compound; symmetry; system; experimental value; method; average volume per atom [Å3/atom]
Li2BaSiO4; P6_3cm; -; volume 12.55 Å³/atom (298 K, diffraction); DFT-r2SCAN; 12.5
YAuF6; P4/mmm; -; -; DFT-r2SCAN; 17.4
SiTeSe; P-1; -; -; r2SCAN+rVV10; 30.6
SrTiNb2N5; P2_1/m; -; -; DFT-r2SCAN; 13.7
ScBi3As4; Pmn2_1; -; -; r2SCAN+rVV10; 25.5
Sr2MgO2(SO4); Cmme; -; -; DFT-r2SCAN; 13.0
La2W2O7; I41/a; -; -; r2SCAN+U; 13.7
Ti2As; P6_3/mmc; -; -; r2SCAN+rVV10; 17.7
MnSc2Se4; C2/m; -; -; r2SCAN+rVV10; 22.7
CrV2O7; C2/c; -; -; DFT-r2SCAN; 9.9
Mg2CdSeS2; Cmc2_1; -; -; r2SCAN+rVV10; 24.4
MgS; F-43m; -; MgS (Fm-3m): volume 17.61 Å³/atom (diffraction); r2SCAN+rVV10; 22.5
SrCo3(P2O7)2; P2_1/c; -; volume 11.52 Å³/atom (293 K, diffraction); r2SCAN+U; 11.6
Hf6Zr2C; R-3m; -; -; DFT-r2SCAN; 20.6
Sc4As2S3; C2; -; -; r2SCAN+rVV10; 20.8
GaAlTeSe2; Cc; -; -; rev-vdW-DF2; 27.0
GeF4; Cmce; nonmagnetic calculation; GeF4 (I-43m): volume 16.50 Å³/atom (diffraction); r2SCAN+rVV10; 11.4
Ni3PdSb3; Pmn21; -; -; r2SCAN+rVV10; 16.9
monoclinic Y2O3; -; -; Y2O3 (Ia-3): volume 14.89 Å³/atom (diffraction); r2SCANh; 13.7
Al5N4; P3m1; -; -; DFT-r2SCAN; 11.2
Li3Ag2Al5S10; I-4; -; -; r2SCANh; 20.4
LaFe4Si2; I4/mcm; -; -; DFT-r2SCAN; 15.0
VCu2Zn; P4/mmm; -; -; DFT-r2SCAN; 12.6
CuO; P6222; -; CuO (C2/c): volume 9.85 Å³/atom (diffraction); r2SCAN+U; 9.8
Ca2WAl; P-1; -; -; DFT-r2SCAN; 30.2
Cs8VAs14O3F; P1; -; -; r2SCAN+rVV10; 33.2
chi-WCo3; -; nonmagnetic calculation; WCo3 (P63/mmc): volume 11.69 Å³/atom (diffraction); DFT-r2SCAN; 11.2
La2WO5; P4/m; -; -; DFT-r2SCAN; 15.3
MnF3; P2_12_12_1; -; MnF3 (C2/c): volume 12.55 Å³/atom (diffraction); r2SCAN+U+rVV10; 11.9
BeV2O6; C2; -; -; DFT-HSE06; 15.1
Zr2GeN4; Pbam; -; -; DFT-r2SCAN; 11.1
NiCuSi2; Immm; -; -; DFT-r2SCAN; 12.6